First-principles data

We ran rVV10+U on a slab cut parallel to the (111) plane of GdPt$_3$ (~9 Å thick) and found that its magnetization M is 1.8 μB/atom.

We ran PBEsol on the (10$\bar{1}$1) surface of Fe$_2$Ni (P$\bar{3}$m1) (7.9 Å thick) and found that its magnetization M is 2.0 μB/atom.

We ran r2SCAN on a slab cut parallel to the (010) plane of MgZn$_2$O$_3$ (film thickness ~15 Å, {110}-oriented with respect to the parent cubic axes, Cu in place of the outermost Zn) and found that its magnetization M is 0.1 μB/atom.

We ran LDA on a sheet of NiClBr (R3m) (1 layer) and found that its magnetization M is 0.7 μB/atom.

When a two-dimensional structure of VSe$_2$ (vanadium diselenide) (P$\bar{3}$m1) (3-layer-thick film) is calculated with LDA (remark: not the ground state), the magnetization M is 0.0 μB/atom.

When the (11$\bar{2}$0) surface of LiFeO$_2$ (lithium iron(III) oxide) (R$\bar{3}$m) (5.6 Å thick) is calculated with PBEsol, the magnetization M is 0.7 μB/atom.

We ran r²SCAN+rVV10 on FeCoMn2 (F-43m) and found that its magnetization M is 3.0 μB/atom.

When the (0001) surface of α-cobalt (P6$_3$/mmc) (17.8 Å thick) is calculated with WC, the magnetization M is 1.6 μB/atom.

We ran PBEsol on rutile vanadium dioxide and found that its magnetization M is 0.3 μB/atom.

In the lab, Fe3Sn (P63/mmc) shows a saturation moment per atom of 1.7 μB (single crystal, 2 K, SQUID magnetometry). When Fe$_3$Sn (P6$_3$/mmc) is calculated with PBE, the magnetization M is 1.6 μB/atom.

When the (110) surface of MnCrGe$_2$ (Fm$\bar{3}$m) (4.1 Å thick) is calculated with LDA, the magnetization M is 1.1 μB/atom.

We ran PBEsol on Mn$_3$W (Fm$\bar{3}$m) (remark: doubtful) and found that its magnetization M is 0.7 μB/atom.

When a slab cut parallel to the (101) plane of Co$_2$B (dicobalt boride) (thickness of about 8 Å, with substitution of the outermost B by C) is calculated with WC, the magnetization M is 0.6 μB/atom.

When rutile molybdenum dioxide is calculated with PBE, the magnetization M is 0.7 μB/atom.

We ran PBE on CeLaAl2Si2 (cerium lanthanum aluminum silicide) (No. 44) and found that its magnetization M is 0.2 μB/atom.

We ran PBE on the (110) surface of Be$_2$MnCo (Fm$\bar{3}$m) (7.4 Å thick) and found that its magnetization M is 0.8 μB/atom.

As measured, CoFe (CsCl type (B2), Pm-3m) has a saturation moment per atom of 2.35 μB (atomically ordered). We ran PBE on CoFe (Cmmm) and found that its magnetization M is 2.2 μB/atom.

We ran PBEsol on the (001) surface of CrB (Cmcm) (21.7 Å film) and found that its magnetization M is 0.1 μB/atom.

When the (001) surface of Ti$_3$CuAl$_2$ (P2/m) (20.4 Å thick) is calculated with PBEsol, the magnetization M is 0.1 μB/atom.

We ran r2SCAN on the (110) surface of Fe$_2$CoMn (P4/mmm) (3.9 Å thick) and found that its magnetization M is 2.9 μB/atom.

When HfWFe$_2$ (P4/mmm) is calculated with RPBE, the magnetization M is 0.5 μB/atom.

We ran PBEsol on a slab cut parallel to the (101) plane of NiFe (thickness of about 10 Å, with substitution of the outermost Fe by Pt) and found that its magnetization M is 1.2 μB/atom.

We ran PBE on the (110) surface of MnCoPd2 (Pmmm) (8.9 Å film) and found that its magnetization M is 1.6 μB/atom.

When the (100) surface of FeBiI (Pmn2$_1$) (3.7 Å thick) is calculated with PBE, the magnetization M is 0.8 μB/atom.